Calculated properties

## In1 N1, (11-20) facet, t_film = 3.6 Å
PBE+D3 results
valence band maximum below the vacuum level: 5.51 eV

## tetragonal YOF, (100) facet, t_film = 3.8 Å
DFT (LDA) results
valence band maximum below the vacuum level: 6.00 eV

## rhombohedral ordered In0.5Ga0.5Se (R3m), two-dimensional crystal, 3 ML
PBE+D3(BJ) results
remark: doubtful
valence band maximum below the vacuum level: 5.66 eV

## hexagonal As1 B1 (P6_3/mmc), two-dimensional crystal, 2 ML
rev-vdW-DF2 results
valence band maximum below the vacuum level: 5.15 eV

## SnSiO4 (Cmmm), (010) surface, 12.8 Å film
DFT (LDA) results
valence band maximum below the vacuum level: 7.58 eV

## Ga6 S2 Se1 Te3, two-dimensional crystal
DFT-PBE results
remark: doubtful
valence band maximum below the vacuum level: 5.56 eV

## alpha-NaVO3 (C2/c), (001) surface, 5.5 Å film
DFT-PBEsol results
valence band maximum below the vacuum level: 7.34 eV

## rhombohedral Bi1 Ge1 Sb1 Se4 (R3m), two-dimensional crystal, 1L nanosheet
rSCAN results
remark: doubtful
valence band maximum below the vacuum level: 5.92 eV

## rhombohedral ordered Cd0.5Mg0.5O (R-3m), (10-10) facet, t_film = 3.6 Å
DFT-PBE results
valence band maximum below the vacuum level: 4.81 eV

## trigonal Ge3 S1 Se1 Te1 (P3m1), (11-20) facet, t_film = 4.0 Å
AM05 results
valence band maximum below the vacuum level: 4.89 eV

## orthorhombic ordered Cd0.8Zn0.2Te (Imm2), (100) facet, t_film = 6.9 Å
DFT-PBE results
valence band maximum below the vacuum level: 5.28 eV

## trigonal As1 Ga3 P1 Sb1 (P3m1), (11-20) facet, t_film = 6.2 Å
DFT-PBEsol results
valence band maximum below the vacuum level: 4.95 eV

## orthorhombic Na1 Sb1 Se1 Te1 (Pmn2_1), two-dimensional crystal, 1L nanosheet
DFT (LDA) results
valence band maximum below the vacuum level: 4.94 eV

## monoclinic ordered Sn0.5Ge0.5Sb2Te4 (C2/m), two-dimensional crystal, 1L nanosheet
rev-vdW-DF2 results
valence band maximum below the vacuum level: 4.93 eV

## Te1 Zn1, (110) facet, t_film = 13.0 Å
DFT-PBE results
valence band maximum below the vacuum level: 5.11 eV
experiment: ionisation energy = 5.76 eV ((110) face)

## wurtzite GaP (P63mc), (10-10) surface, 13.4 Å film
DFT-PBE results
valence band maximum below the vacuum level: 5.22 eV
experiment: GaP (F-43m): ionisation energy = 5.83 eV (photothreshold)

## K4ZnP2 (R-3m), (11-20) surface, 5.7 Å film
DFT-HSE06 results
valence band maximum below the vacuum level: 2.33 eV

## wurtzite CdTe, (11-20) facet, t_film = 4.7 Å
HSE06@PBE results
valence band maximum below the vacuum level: 6.04 eV
experiment: CdTe (F-43m): ionisation energy = 5.7 eV

## rhombohedral Te2 W1 (R3m), two-dimensional crystal, 1L nanosheet
DFT-PBE results
valence band maximum below the vacuum level: 4.67 eV

## Pb2SSe (R-3m), (11-20) surface, 8.6 Å film
DFT-PBEsol results
valence band maximum below the vacuum level: 4.64 eV

## trigonal Ge1 Mg1 N2 (P3m1), (11-20) facet, t_film = 6.4 Å
PBE0@PBE results
valence band maximum below the vacuum level: 6.33 eV

## tetragonal TlSe (I4/mcm), (101) facet, t_film = 5.4 Å
DFT-r2SCAN results
valence band maximum below the vacuum level: 5.61 eV

## tetragonal S3 W1 (P4/ncc), two-dimensional crystal, 3 ML
rev-vdW-DF2 results
valence band maximum below the vacuum level: 5.95 eV

## monoclinic Al1 In1 O3 (C2/m), (100) facet, t_film = 6.3 Å
WC results
valence band maximum below the vacuum level: 6.84 eV